Computed values

We ran RPBE//r2SCAN+rVV10 on the removal of one surface atom as AlI3(g) on initially clean Al(100) after adsorption of 3.1 I atoms per nm² (1.27 nm² cell) (remark: not checked against measurements; a rebuilt layer, which a real surface needn't reach; an upper bound) and found that its removal energy (at the easiest site found, with any ligands taken from the surface) is 0.84 eV. We ran HSE06 on a Ge vacancy defect near the (001) Ge/HfO2 interface (7.5 Å into the Ge from interface 1, the upper (001) face of Ge against HfO2, at a site bonded to 4 Ge) (remark: one site in one model; not converged with the cell's size; this method missed its lab check) and found that its effective correlation energy U (charge -2) is 0.46 eV. We ran TASK on r2SCAN geometries on InGaZnO4 (R3m) with Pb on 25% of the Zn sites (3.1×10²¹ cm⁻³) (crystal with Ga and Zn in separate layers, periodic array of neutral dopants, at the undoped r2SCAN lattice, site symmetry m, no spin-orbit coupling) (remark: not checked against measurements; the host is distorted throughout the cell) and found that its theoretical mean energy of the impurity band in the gap (above the valence band edge) is 1.63 eV, its theoretical bottom of the impurity band in the gap (above the valence band edge) is 0.98 eV, its theoretical top of the impurity band in the gap (above the valence band edge) is 1.82 eV, its filling of the impurity band in the gap is 100 %, its share on Pb of the impurity band in the gap is 30 % and its share on Pb's neighbors of the impurity band in the gap is 56 %. We ran r2SCAN on columbium in Im-3m and found that its volume is 18 Å³/atom. In the lab, Nb (Im-3m) shows a volume of 17.98 Å³/atom (diffraction).